Calculated properties

## Al3B2P2As3 (R3m), -3% biaxial strain in the (11-20) plane, other dimensions held
DFT (PBE) results
computed energy gap: 0.32 eV

## Sn2ZnCd3SSe5 (P3m1, #156)
HSE06 hybrid DFT results
computed energy gap: 1.05 eV

## CaCdZnSb2 (P3m1, #156), biaxially strained by +2% in the (0001) plane, cell otherwise fixed
DFT (PBE) results
computed energy gap: 0.00 eV

## Hf4CrN5 (I4/m, #87), -1% isotropic strain within the (001) plane
MS2 results
computed energy gap: 0.00 eV

## SnZnO2 (P4mm)
DFT (PBE) results
computed energy gap: 0.00 eV

## BaCaZr2O6 (P4/mmm, #123)
PBE0 results
computed energy gap: 5.49 eV

## Na2BiSbO6 (R3, #146), +1% isotropic strain within the (0001) plane
PBE+D3(BJ) results
computed energy gap: 1.32 eV

## rutile-type silicon dioxide, uniaxial strain ε = +3% along [110]
GW (G0W0 from PBE) results
computed energy gap: 7.60 eV
expt.: unstrained SiO2 (P42/mnm): optical gap 8.75 eV (single crystal, 290 K, optical absorption threshold)

## Ca2TiRuO6 (I4/m, #87)
HSE06 hybrid DFT results
computed energy gap: 0.00 eV

## NaBa2LaTi4O12 (P-42m, #111), cell parameters taken from NaPb2LaTi4O12
PBE0 results
computed energy gap: 3.99 eV

## Ru3CN2 (Amm2, #38)
LAK results
computed energy gap: 0.00 eV

## In2GaAlN4 (P3m1, #156), ordered P3m1 structure with 20% unlike-atom pairs
HSE06@PBE results
computed energy gap: 1.47 eV

## Ga3Al3As2PSb3 (P31c)
DFT (PBE) results
computed energy gap: 0.17 eV

## B4N3P (P-6m2, #187)
HSE06@PBE results
computed energy gap: 0.37 eV

## ScAlO3 (Cm)
mBJ results
computed energy gap: 4.34 eV

## Ga5AlN3Sb3 (Pm, #6), +2% isotropic strain within the (010) plane
revPBE results
computed energy gap: 0.00 eV

## Ti2Nb3CrN6 (P3m1), +1% uniaxial strain along [11-20]
DFT (PBEsol) results
computed energy gap: 0.00 eV

## HfSn2SiO8 (Cmm2, #35)
HSE06@PBE results
computed energy gap: 3.83 eV

## Ca2TiVO6 (P4/mmm, #123), under 6 GPa pressure
HSE06 hybrid DFT results
computed energy gap: 0.00 eV

## zinc-blende aluminum arsenide, -1% isotropic strain within the (001) plane
GW (G0W0 from LDA) results
computed energy gap: 1.87 eV
expt.: unstrained AlAs (F-43m): band gap 2.16 eV (298 K)

## Li2TaNbO6 (R-3), +2% biaxial strain in the (0001) plane, other dimensions held
DFT (PBEsol) results
computed energy gap: 2.74 eV

## A-type gadolinium(III) oxide
SCAN results
computed energy gap: 3.98 eV
expt.: Gd2O3 (Ia-3): band gap 5.3 eV (approximate)

## cubic perovskite calcium titanium oxide
GW (G0W0 from PBE) results
computed energy gap: 3.35 eV
expt.: CaTiO3 (orthorhombic perovskite, Pnma): band gap 3.5 eV

## NaAgCl2 (P3m1, #156)
DFT (PBE) results
computed energy gap: 1.99 eV

## chalcopyrite copper indium diselenide (I-42d, #122), +1% isotropic strain within the (110) plane
PBEsol+D3 results
computed energy gap: 0.00 eV
expt.: unstrained CuInSe2 (chalcopyrite, I-42d): band gap 1.0 eV (298 K)

## Mo2SSe2Te (P3m1, #156)
GW (G0W0 from PBE) results
computed energy gap: 0.85 eV

## BaAl2ZrO6 (R32, #155)
HSE06@PBE results
computed energy gap: 5.01 eV

## GaAlN2 (P3m1, #156), biaxially strained by -2.4% in the (0001) plane, cell otherwise fixed
GW (G0W0 from LDA) results
computed energy gap: 4.44 eV

## K2Na3Br5 (I4/mmm, #139), cell parameters taken from K2Na3Cl5
r2SCAN meta-GGA results
computed energy gap: 5.31 eV

## CuBiS2 (Pnma), +3.6% biaxial strain in the (001) plane
HSE03 results
computed energy gap: 0.89 eV
expt.: unstrained CuBiS2 (Pnma): band gap 1.65 eV (approximate value)

## rhombohedral germanium monotelluride, +2.25% isotropic strain within the (0001) plane
DFT-LDA results
computed energy gap: 0.38 eV
expt.: unstrained GeTe (R3m): optical gap 0.5 eV

## Li2SnF6 (lithium hexafluorostannate) (P-31m, #162)
revPBE results
computed energy gap: 5.19 eV